DFT results

Compound	Space group	Case	Method	Remark	Result	observed
15R-SiC	-	-	GFN1-xTB (tight binding)	-	hole mass (harmonic mean over directions) 0.917 m_e	SiC (6H, P63mc): hole mass 1 m_e
GeSiO4	F-43m	-	r²SCAN	doubtful	hole mass (harmonic mean over directions) 1.742 m_e	-
LuSiGeTaO8	I-4m2	-	LDA	doubtful	hole mass (harmonic mean over directions) 1.547 m_e	-
Hf2CaSrO6	Fm-3m	-	SCAN	doubtful	hole mass (harmonic mean over directions) 1.258 m_e	-
MgZn4S5	R3m	-	PBE+D3	-	hole mass (harmonic mean over directions) 0.500 m_e	-
WSe2	P63/mmc	fixed WS2 cell	LDA	-	hole mass (harmonic mean over directions) 0.842 m_e	WSe2 (monolayer, P63/mmc): hole mass 0.45 m_e (monolayer, temperature dependence of Shubnikov-de Haas oscillation amplitude)
TiZrSn2O6	I4mm	-	GGA-PBE	-	hole mass (harmonic mean over directions) 0.483 m_e	-
SnZrPb2O6	P4mm	-	GGA-PBE	doubtful	hole mass (harmonic mean over directions) 1.308 m_e	-
moschelite (HgI)	I4/mmm	+0.75% [100] uniaxial strain	BLYP+D3(BJ)	doubtful: the gap is so narrow that the bands may be inverted	hole mass (harmonic mean over directions) 0.354 m_e	-
LiLuH2F2	R3m	-	optB88-vdW	doubtful	hole mass (harmonic mean over directions) 2.132 m_e	-
Mo2W2S5Te3	Cm	-	PBE+D3(BJ)	-	hole mass (harmonic mean over directions) 1.216 m_e	-
GaAs	F-43m	fixed GaP cell	GGA-PBEsol	-	hole mass (harmonic mean over directions) 0.143 m_e	unstrained GaAs (F-43m): hole mass 0.47 m_e
HfSn2S5Se	P3m1	-	GLLB-SC	-	hole mass (harmonic mean over directions) 0.599 m_e	-
AlIn2PAs2	Imm2	sheared by +4.5% between the [010] and [001] axes	TASK	-	hole mass (harmonic mean over directions) 0.228 m_e	-
In2Sc2YN5	R3m	-0.75% [11-20] uniaxial strain	GGA-PBEsol	-	hole mass (harmonic mean over directions) 0.407 m_e; energy relative to the unstrained cell 0.709 meV/atom; uniaxial stress, positive in tension -2.333 GPa	-
Hf2SnSiO8	I-4m2	-	r²SCAN	doubtful	hole mass (harmonic mean over directions) 3.872 m_e	-
BiSeCl	Pnma	sheared by +2.25% between the [010] and [001] axes	PBE+D3(BJ)	-	hole mass (harmonic mean over directions) 1.087 m_e; energy relative to the unstrained cell 0.910 meV/atom; shear stress 0.454 GPa	-
GeSi7	R3m	-1.5% biaxial strain parallel to (0001)	GFN1-xTB (tight binding)	-	hole mass (harmonic mean over directions) 0.291 m_e; energy relative to the unstrained cell 5.714 meV/atom; mean in-plane stress, positive in tension -2.810 GPa	-
Au2CaO4	I41/a	fixed SrAu2O4 cell	GGA-PBE	doubtful	hole mass (harmonic mean over directions) 2.246 m_e	-
AlIn2ScN4	P4mm	+2.4% [110] uniaxial strain	GGA-PBE	doubtful	hole mass (harmonic mean over directions) 0.699 m_e	-
AlIn3Sc2N6	Pmm2	pressure: 8 GPa	GGA-PBEsol	-	hole mass (harmonic mean over directions) 0.476 m_e	-
AlPS4	I-4	-	r²SCAN	doubtful	hole mass (harmonic mean over directions) 1.039 m_e	-
WPb2O5	C2/m	-	LAK	-	hole mass (harmonic mean over directions) 2.034 m_e	-
HfCoO3	R-3	-	r²SCAN	doubtful	hole mass (harmonic mean over directions) 6.085 m_e	-
HfGeZrTiO8	I-4	+2.4% biaxial strain in the (001) plane	r²SCAN	doubtful	hole mass (harmonic mean over directions) 2.403 m_e	-
Sr2OCl2	Cmmm	-	WC	doubtful	hole mass (harmonic mean over directions) 1.880 m_e	-
SrO2	I4/mmm	fixed BaO2 cell	GGA-PBEsol	doubtful	hole mass (harmonic mean over directions) 2.278 m_e	-
LaH2Cl	P6/mmm	-	GGA-PBE	doubtful	hole mass (harmonic mean over directions) 0.383 m_e	-
SnZnO2	P21/m	-	r²SCAN+D3(BJ)	-	hole mass (harmonic mean over directions) 1.594 m_e	-
Ga3Al2Sb5	R3m	at 3 GPa	GGA-PBE	-	hole mass (harmonic mean over directions) 0.081 m_e	-
K2FCl	P4/mmm	-	MS2	doubtful	hole mass (harmonic mean over directions) 4.445 m_e	-
InSbSe3	R3m	-0.75% biaxial strain in the (0001) plane	rVV10	-	hole mass (harmonic mean over directions) 0.370 m_e; energy relative to the unstrained cell 0.837 meV/atom; mean in-plane stress, positive in tension -0.662 GPa	-